| Compound | Space group | Functional | Remark | Result | observed |
|---|---|---|---|---|---|
| hcp Sc | P63/mmc | r²SCAN+D3 | - | lattice parameter along the a axis 3.265 Å; c 5.294 Å | a = 3.309, c = 5.273 Å |
| O6 Rb1 Sc1 Se2 | P6$_3$mc | r²SCANh | - | lattice parameter along the a axis 5.605 Å; c 12.269 Å | a = 5.593, c = 12.233 Å (298 K, diffraction) |
| C14 HfAl$_2$ | - | vdW-DF2 | - | lattice parameter along the a axis 5.293 Å; c 8.790 Å | a = 5.241, c = 8.674 Å (powder X-ray diffraction) |
| pyrite-type RuS$_2$ | - | LDA | - | lattice parameter along the a axis 5.550 Å | a = 5.59 Å (laurite, natural crystal, X-ray diffraction) |
| C15 ZrMo$_2$ | - | rVV10 | - | lattice parameter along the a axis 7.663 Å | a = 7.59 Å (MgCu2 type, as-cast alloy) |
| orthorhombic CuGeO3 | Pmma | revPBE | it relaxed far from the starting structure | lattice parameter along the a axis 10.157 Å; cell length b 3.000 Å; c 6.431 Å | a = 8.5, b = 2.93, c = 4.8 Å (diffraction, on the paper's own axes) |
| hcp Ho | P6$_3$/mmc | optB86b-vdW | - | lattice parameter along the a axis 3.546 Å; c 5.517 Å | a = 3.577, c = 5.616 Å (hcp) |
| chalcopyrite CuGaTe$_2$ | - | revPBE+D3 | - | lattice parameter along the a axis 5.974 Å; c 11.911 Å | a = 6.019, c = 11.931 Å (polycrystal, 99% dense, powder XRD) |
| β-GeTe | - | HSE06 | - | lattice parameter along the a axis 5.954 Å | a = 6 Å (cubic rock-salt) |
| tetragonal KN$_3$ | - | revPBE+D3 | - | lattice parameter along the a axis 6.168 Å; c 7.152 Å | a = 6.09, c = 7.06 Å (tetragonal, F5_2) |
| Ag1 Bi1 P2 S6 | P$\bar{1}$ | OFR2 | - | lattice parameter along the a axis 6.388 Å; cell length b 7.218 Å; c 9.668 Å; unit-cell parameter α 93.22 deg; crystallographic angle β 90.69 deg; γ 96.15 deg | a = 6.383, b = 7.144, c = 9.537 Å (single crystal, 298 K, single-crystal X-ray diffraction, on the paper's own axes) |
| perovskite DyFeO$_3$ | - | LDA | - | lattice parameter along the a axis 5.435 Å; cell length b 7.216 Å; c 4.985 Å | a = 5.304, b = 5.598, c = 7.624 Å (orthorhombic perovskite, powder, 300 K, Pbnm setting, x-ray diffraction, on the paper's own axes) |
| RbInS2 | C2/c | PBE | - | lattice parameter along the a axis 11.315 Å; cell length b 11.315 Å | a = 11.065, b = 11.064, c = 15.58 Å (single crystal, 153 K, single-crystal X-ray diffraction, on the paper's own axes) |
| lime (CaO) | - | BEEF-vdW | - | lattice parameter along the a axis 4.853 Å | a = 4.8 Å (sodium chloride structure, 298 K) |
| AuCu3-type LuPt$_3$ | - | HSEsol | - | lattice parameter along the a axis 4.012 Å | a = 4.027 Å (X-ray powder diffraction) |
| Cd1 Ge2 Na2 S6 | Cc | SCAN | - | lattice parameter along the a axis 7.292 Å; cell length b 12.649 Å; c 11.620 Å; crystallographic angle β 98.61 deg | - |